First-principles data

With BEEF-vdW, we obtain for NiPdAg2O4 (P2/m) (+2% biaxial strain in the (001) plane) (remark: doubtful: the gap is so narrow that the bands may be crossed or inverted) a calculated Eg of 0.08 eV.
Calculations on Mg2Zn2Se3S (Pc) with HSE06 yield a calculated Eg of 3.24 eV.
With r2SCAN+D4, we obtain for CsCl-type potassium hydride (Pm-3m, No. 221) ((001) in-plane biaxial strain of -2.4%) a calculated Eg of 2.83 eV.
Calculations on CsBaSrO6I (R3) with HSE06 yield a calculated Eg of 4.17 eV.
With HISS, we obtain for Sc3LiAl2 (P4/mmm) a calculated Eg of 0.00 eV.
Calculations on Sc2PbSnO6 (scandium lead tin oxide) (R3, No. 146) ((0001) in-plane biaxial strain of +1%) with HSE06 yield a calculated Eg of 3.50 eV.
Calculations on cubic perovskite cesium magnesium chloride with HSE06 yield a calculated Eg of 5.47 eV. Experimentally, CsMgCl3 (P63/mmc) has a band gap of 8.5 eV.
Calculations on SrGa3Al4 (P4/mmm) with r2SCAN+D4 yield a calculated Eg of 0.00 eV.
With PBE0@PBE, we obtain for RbLaSe2 (R-3m) a calculated Eg of 3.74 eV.
Calculations on Hf2TiNi (P4mm) with HSEsol yield a calculated Eg of 0.00 eV.
With GW (G0W0 from r2SCAN), we obtain for CrVO4-type indium vanadate (+0.75% [010]/[001] shear strain) a calculated Eg of 5.38 eV.
With r2SCAN, we obtain for Ba2ScBiO6 (barium scandium bismuth oxide) (R-3, No. 148) ((0001) in-plane biaxial strain of -1%) (remark: doubtful) a calculated Eg of 2.39 eV.
Calculations on AlSCl (R3m, No. 160) with DSH yield a calculated Eg of 6.02 eV.
Calculations on In3B2P3As2 (Imm2, No. 44) with r2SCANh yield a calculated Eg of 0.75 eV.
With HISS, we obtain for ThCr2Si2-type Co2LaSi2 a calculated Eg of 0.00 eV.
Calculations on ordered In0.6Ga0.4P0.6As0.4 (Imm2, No. 44) ((001) in-plane biaxial strain of -1%) with HSE06 yield a calculated Eg of 1.18 eV.